First-principles data

Compound	Space group	Case	experiment	Theory	Remark	Result
SO3	P21/c	under uniaxial strain of +2% in the [001] direction, other dimensions fixed	-	rev-vdW-DF2	-	directionally averaged hole effective mass (harmonic mean) 3.963 m0; strain energy per atom -0.178 meV/atom; stress along the uniaxial loading direction (positive for tension) 0.383 GPa
NbNO2F6	C2/m	at 1.5 GPa	-	r2SCAN+rVV10	-	theoretical energy band gap 4.28 eV
SrHSeBr	P63mc	-	-	r2SCAN	-	bulk modulus B0 20 GPa
C2N4O4Te3	C2/c	-	-	HSE06+D3	-	theoretical energy band gap 1.32 eV
Cs2PoBr6	Fm-3m	-	volume 36.87 Å³/atom (diffraction)	r2SCAN	-	average volume per atom 38.6 Å³ per atom
Mn2Cu2N	P4/mmm	-	-	MGGAC	-	net magnetic moment μ 1.45 μB/atom
ZrGeO4	P4/nbm	+1% biaxial strain in the (001) plane	-	r2SCAN	-	theoretical smallest valence-to-conduction band gap at the same k-point 4.068 eV
CoFe5Mn2	P4mm	-	-	PBEsol	-	DOS near EF (about ±0.2 eV) 0.935 states/eV per atom; spin polarization near the Fermi level 44.20 %; maximum spin magnetic moment on a single atom 2.581 μ_B
RhCoZrMg	P-42m	same cell size and shape as MgZrRuRh	-	HSE06	-	theoretical energy band gap 0.00 eV
AlAgBaF6	P312	at 6 GPa	-	r2SCAN	-	electron band mass 0.60 m0
Cu2Sc2GeSiSb2	P-4m2	-	-	PET-OMat-S (machine-learned potential)	-	bulk modulus B0 83 GPa
PdUSb2	P4/nmm	+2% equibiaxial strain in (001)	-	HSE06	-	theoretical energy band gap 0.00 eV
CsK2InBr4	I4/mmm	-	-	GLLB-SC	-	theoretical energy band gap 4.45 eV
GaIn3Se3S	Cm	-	-	r2SCAN+D3(BJ)	-	average volume per atom 27.5 Å³ per atom
In3BNAs3	R3m	-	-	HSE06	doubtful: it includes the strain energy of another functional's geometry	ΔHf 0.56 eV per atom
La8P4Se2S	C2/m	under uniaxial strain of -0.8% in the [010] direction	-	HSE06	-	theoretical energy band gap 0.00 eV
SnTiBa2O6	Fm-3m	-	-	r2SCAN	-	D_calc 6.635 g/cc; average nearest-neighbor distance 2.173 Å; unit-cell parameter a 8.132 Å; average nearest-neighbor distance at the 12-coordinate Ba site 2.876 Å
V6O	P-31m	-	-	r2SCAN	-	average volume per atom 12.4 Å³ per atom
H5NCl2	Imm2	-	-	LDA	-	average volume per atom 12.1 Å³ per atom
Pt3Fe	I4/mmm	-	Pt3Fe (Cu3Au type, Pm-3m): ordered moment 3.3 μB (for Fe, 0 K, saturation moment); Pt3Fe (chemically disordered, Fm-3m): magnetic anisotropy constant 0.006 MJ/m³ (film, uniaxial Ku, disordered by ion irradiation)	BEEF-vdW	not the ground state	DOS near EF (about ±0.4 eV) 1.194 states/eV per atom; maximum spin magnetic moment on a single atom 3.216 μ_B; MAE (positive for easy axis) 0.071 meV/atom; magneto-crystalline anisotropy energy (MAE) per volume (positive values favour an easy axis) 0.746 MJ/m³; mL (most magnetic element) 0.098 μ_B
AlBrI2	P-1	at 8 GPa	-	r2SCAN	-	theoretical smallest valence-to-conduction band gap at the same k-point 1.394 eV
rocksalt CdS	-	at 5 GPa	CdS (Fm-3m) at ambient pressure: a = 5.464 Å (powder); CdS (wurtzite, P63mc) at ambient pressure: density 4.83 g/cm³	HSE06	-	unit-cell parameter a 5.361 Å; D_calc 6.229 g/cc; average nearest-neighbor distance 2.680 Å; shortest center-to-vertex distance in the Cd coordination polyhedron 2.680 Å; longest Cd–X distance (X = first-shell neighbor) 2.680 Å; volumetric strain -5.299 %
Sn4Cu3Au	C2/m	-2.4% equibiaxial strain in (100)	-	r2SCAN	-	longest Sn–X distance (X = first-shell neighbor) 2.783 Å; perpendicular strain ε⊥ along the (100) normal 1.832 %
CuFeAg2P2O8	P-4	under uniaxial strain of +1.5% in the [001] direction	-	SevenNet-0 (machine-learned potential)	doubtful: it relaxed to a cell whose proportions differ from the given one's by over 8%	average volume per atom 14.6 Å³ per atom